iridium diselenide (P42/mnm, no. 136) / GAM / density of states within about 0.2 eV of the Fermi energy: 1.228 states/eV per atom
HgMg3O4 (Pmmm, no. 47) / PBEsol (remark: without LO-TO splitting) / top zone-centre optical mode: 569 cm⁻¹
CdHgSe8Zn6 (P-42m, no. 111) / PBEsol / ΘD (elastic): 235.3 K
α-quartz silica (P3221, no. 154), at 4.5 GPa / BKS (force field) / volume: 11.6 Å³ per atom [experiment: SiO2 (P3221) at ambient pressure: volume = 12.55 Å³/atom (diffraction)]
WZnAl2 (I-4m2), +1% biaxial strain in the (001) plane / PBEsol / volume: 14.6 Å³ per atom
GeSi5C5Sn (P3m1) / TM / density of states within about 0.4 eV of the Fermi energy: 0.126 states/eV per atom
CoIn2NiSb2 (R3m, no. 160) / r2SCAN / volume: 19.6 Å³ per atom
AlPdPt2Ti3Zn2 (Amm2, no. 38) / LDA / density of states within about 0.2 eV of the Fermi energy: 0.630 states/eV per atom
FeNbP (F-43m, no. 216) / PET-OMat-S+D3(BJ) (machine-learned potential) / polycrystalline longitudinal sound velocity: 7.131 km/s / vt (polycrystal): 3.980 km/s / ΘD (elastic): 547.7 K
CuP3Ti2 (P-4m2, no. 115) / SG4 / volume: 13.9 Å³ per atom
VS (P-6m2) / r2SCAN / volume: 13.2 Å³ per atom [experiment: VS (P63/mmc): volume = 14.21 Å³/atom (diffraction)]
LuSeCl (F-43m) / PBEsol / elastic stiffness constant C44: 4.65 GPa / median optical excitation energy: 5.669 eV / VRH Poisson's ratio: 0.380
CaSrZnN2 (I4mm) / r2SCAN (remark: doubtful: two programs disagree under PBEsol) / hole effective mass mh* harmonically averaged over directions: 0.795 m_e
iridium monosilicide (Pnma, no. 62), on the lattice of NiSi / optB88-vdW / density of states within about 0.4 eV of the Fermi energy: 0.455 states/eV per atom
CuPt4 (I4/mmm, no. 139) / r2SCAN+SOC / density of states within about 0.2 eV of the Fermi energy: 1.318 states/eV per atom
zirconium dialuminide (P6/mmm, no. 191), -4.5% uniaxial strain along [1-100] / SCAN / volume: 17.5 Å³ per atom
La2MgO6Si (R-3, no. 148) / r2SCAN / total (electronic + ionic) dielectric constant: 24.6
Cs2F4Sr (I4/mmm, no. 139) / PET-MAD-S 1.6 (machine-learned potential) (remark: without LO-TO splitting) / top zone-centre optical mode: 369 cm⁻¹
lithium superoxide (Immm, no. 71) / optB88-vdW / volume: 9.3 Å³ per atom [experiment: LiO2 (Fm-3m): volume = 8.59 Å³/atom (diffraction)]
NiSi2Zr2 (Immm, no. 71) / r2SCAN+rVV10 / volume: 15.8 Å³ per atom
Al2InP2Sb (Cm, no. 8) / PET-OMat-S (machine-learned potential) / ΘD (elastic): 334.7 K
Cs2I2KNaO (Immm, no. 71) / PBEsol / orientationally averaged electronic relative permittivity εr,∞: 3.282 / direction-averaged n(0): 1.812
FeV2 (Cmcm, no. 63) / PBEsol / E_form: -0.18 eV per atom
CrMoW2 (Fm-3m, no. 225) / r2SCAN / density of states within about 0.2 eV of the Fermi energy: 0.451 states/eV per atom / average Fermi velocity: 4.121 10⁵ m/s / Voigt–Reuss–Hill shear modulus: 142.8 GPa / Young's modulus E in the Hill approximation: 369.0 GPa / elastic stiffness constant C11: 532.8 GPa / elastic stiffness constant C12: 176.4 GPa
CdLi2S4Sn (I-42m, no. 121), +3% biaxial strain in the (001) plane / PBEsol / E_strain: 6.180 meV/atom / average in-plane stress (tensile positive): 1.441 GPa
AuP2Y (I-4m2, no. 119) / HSE06 / calculated VBM–CBM gap: 0.00 eV
BrHHfS (R3m, no. 160) / MACE-MPA-0+D3(BJ) (machine-learned potential) / volume: 18.0 Å³ per atom
CuZn2Al (Pmm2) / HSE06 / lowest zone-center optical phonon frequency (negative if imaginary): 94.35 cm⁻¹
dicalcium silicate (P21/m, no. 11) / r2SCAN+D3(BJ)-ATM (remark: doubtful) / hole effective mass mh* harmonically averaged over directions: 2.911 m_e
O4SbSc (Cmmm, no. 65), on the lattice of ScBiO4 / PET-OMAD-S (machine-learned potential) / lowest zone-center optical phonon frequency (negative if imaginary): 144.7 cm⁻¹
GaRb2Se6Tl (Cm, no. 8), on the lattice of K2TlGaSe6 / PBEsol (remark: without LO-TO splitting) / top zone-centre optical mode: 191 cm⁻¹
TaWCr2 (Fm-3m) / PET-OMAD-S (machine-learned potential) / polycrystalline longitudinal sound velocity: 5.110 km/s / vt (polycrystal): 2.554 km/s / ΘD (elastic): 355.2 K